Computed values

Crystal & Space group & Case & Method & Remark & Result & experiment \\
\hline
Cu$_2$Zn$_3$HgB$_2$Se$_8$ & C2, No. 5 & - & MACE-MPA-0 (machine-learned potential) & - & shear modulus (Hill average) 24.92 GPa; Young's modulus (Hill average) 66.44 GPa; highest zone-centre vibration of the computed cell 510.8 cm⁻¹; energy of mixing from CuHg2BSe4 and CuZn2BSe4 in the I-4 structure 1.917 meV/atom; Poisson's ratio (Hill average) 0.333; longitudinal speed of sound in a polycrystal 4.160 km/s & - \\
Mg3RhCu2 & P4/mmm & (110) surface, 4.4 Å film & PET-OMAD-S (machine-learned potential) & - & surface energy 1.14 J/m² & - \\
Sr4Ni4Sb3AsN2 & P1 & - & MACE-MPA-0 (machine-learned potential) & - & volume 21.1 Å³ per atom & - \\
CoRhAs$_2$P$_2$ & Pc, No. 7 & - & r²SCAN0 & doubtful: it includes the strain energy of another functional's geometry & energy of mixing from RhAsP and CoAsP in the P21/c structure 22.43 meV/atom & - \\
HfSnS$_4$ & Pmc2$_1$, No. 26 & sheet, number of layers: 1 & HSE06+D3 & - & computed smallest direct gap 1.982 eV & - \\
Mg$_4$Au$_5$Al (101) & P4/mmm, No. 123 & 12.7 Å thick film & hybrid DFT (HSE06) & doubtful & density of states within about 0.2 eV of the Fermi level 0.250 states/eV per atom & - \\
Au3Ag2 & P4/m & (110) surface, 9.0 Å film & hybrid DFT (HSE06) & doubtful: it includes the strain energy of another functional's geometry & surface energy 1.03 J/m² & - \\
FePdP (100) & P4/nmm, No. 129 & 7.2 Å thick film & DFT (r2SCAN) & doubtful & spin polarisation near the Fermi level -34.77 % & - \\
BaMg$_2$SbBi & P3m1, No. 156 & tellurium-for-antimony substitution (Te$_{\mathrm{Sb}}$), 1 in every 9 substituted & r²SCAN+SOC & - & substitution energy -0.09 eV & - \\
TiMo4S8Se2 & - & sheet & DFT (PBEsol) & doubtful & ionization potential 5.76 eV & - \\
SiGe & P$\bar{1}$, No. 2 & neutral silicon monovacancy (V$_{\mathrm{Si}}$) (next to 3 Ge and 1 Si), 32-atom simulation cell & DFT (PBEsol) & - & computed gap between filled and empty levels 0.000 eV & - \\
Zr2Zn2GaAl & P-6m2 & (11-20) surface, 8.5 Å film & rev-vdW-DF2 & doubtful: it includes the strain energy of another functional's geometry & surface energy 1.78 J/m² & - \\
VSe2 & Cmce & sheet, 1 layer & rVV10 & - & largest spin moment on one atom 0.989 μB & - \\
MgAg$_2$GeO$_4$ (100) & I$\bar{4}$, No. 82 & 7.5 Å thick film & hybrid DFT (HSE06) & doubtful: it includes the strain energy of another functional's geometry & surface energy 1.01 J/m² & - \\
Ga$_5$N$_2$As$_3$ & C2, No. 5 & neutral gallium monovacancy (V$_{\mathrm{Ga}}$) (site 1 of 3), 30-atom supercell, referenced to the pure elements & hybrid DFT (HSE06) & doubtful: it includes the strain energy of another functional's geometry & defect formation energy 3.67 eV & - \\
FeCo$_4$ & - & (0001) film, ~8 Å thick ({111} of the parent cubic lattice) & DFT (PBEsol) & - & lattice constant a 3.933 Å; mean distance to the nearest neighbour 2.296 Å; height between the outermost atoms 6.898 Å & - \\
AgAuPdSn & F-43m & (110) surface, 13.8 Å film & BEEF-vdW & doubtful: it includes the strain energy of another functional's geometry & surface energy 0.57 J/m² & - \\
LaPd$_4$ZnAl$_2$ & R$\bar{3}$m, No. 166 & cadmium-for-zinc substitution (Cd$_{\mathrm{Zn}}$), 1 in every 4 substituted & DFT (PBEsol) & - & substitution energy 0.88 eV & - \\
pyrite-type PdN2 & Pa-3 & - & hybrid DFT (HSE06) & doubtful: the k-points may have missed a band edge, or a crossing of bands & computed widest gap near the Fermi level 0.731 eV; computed gap between filled and empty levels 0.731 eV & - \\
Ca$_2$CuAl$_3$ & P6$_3$/mmc, No. 194 & - & DFT (r2SCAN) & - & density of states within about 0.4 eV of the Fermi level 0.382 states/eV per atom & - \\
ScHf2NiCu2Al3 & Amm2 & (010) surface, 16.7 Å film & DFT (r2SCAN) & - & mean distance to the nearest neighbour 2.528 Å; distance between the film's outermost nuclei 15.34 Å; shortest distance between two atoms 2.439 Å & - \\
TiMoCu & P4/nmm, No. 129 & - & MACE-MPA-0 (machine-learned potential) & - & volume 14.8 Å³ per atom & - \\
VFeF$_6$ & R$\bar{3}$, No. 148 & manganese-for-iron substitution (Mn$_{\mathrm{Fe}}$), 1 in every 4 substituted & HLE16 & - & net spin moment of the cell 13 μB; largest spin moment on one atom 4.727 μB & - \\
Ta$_2$VPd$_9$ & P4/mmm, No. 123 & neutral palladium on the tantalum site (Pd$_{\mathrm{Ta}}$), 24-atom simulation cell & DFT (PBEsol) & not the ground state & density of states within about 0.4 eV of the Fermi level 0.619 states/eV per atom; spin polarisation near the Fermi level 52.05 %; net spin moment of the cell 2.811 μB; largest spin moment on one atom 1.813 μB & - \\
infinite-layer SrCuO2 & P4/mmm & Si substituting for Cu, 25% Si & DFT (LDA) & - & density of states within about 0.4 eV of the Fermi level 0.452 states/eV per atom & - \\
Zr$_2$PtSi$_2$ (100) & P4/mbm, No. 127 & 6.3 Å thick film & DFT (r2SCAN) & - & ionization potential 3.82 eV & - \\
Y5PtS4 & I4/mmm & (100) surface, 3.9 Å film & DFT (r2SCAN) & - & surface energy 1.21 J/m² & - \\
AgBiOSe & P4/nmm, No. 129 & - & DFT (PBEsol) & - & elastic Debye temperature 252.3 K & - \\
Ru$_8$Si$_3$Ge & Pm, No. 6 & - & BEEF-vdW & - & density of states within about 0.4 eV of the Fermi level 0.870 states/eV per atom; energy of mixing from Ru2Si and Ru2Ge in the Pnma structure 4.575 meV/atom & - \\
ErIr2Si2 & I4/mmm & - & TASK & - & density of states within about 0.4 eV of the Fermi level 0.686 states/eV per atom; spin polarisation near the Fermi level -62.90 %; largest spin moment on one atom 2.686 μB & ordered moment = 8.76 μB (for Er, neutron diffraction and Mössbauer study) \\
HfMnIr2 & Pmmm & neutral Ir-on-Mn antisite, 32-atom cell & DFT (PBEsol) & - & density of states within about 0.4 eV of the Fermi level 0.540 states/eV per atom; spin polarisation near the Fermi level -1.26 %; net spin moment of the cell 3.448 μB; largest spin moment on one atom 3.317 μB & - \\
Hf$_2$Zr$_2$S$_5$Te$_3$ & Pm, No. 6 & - & SCAN+rVV10 & - & computed band gap 0.00 eV & - \\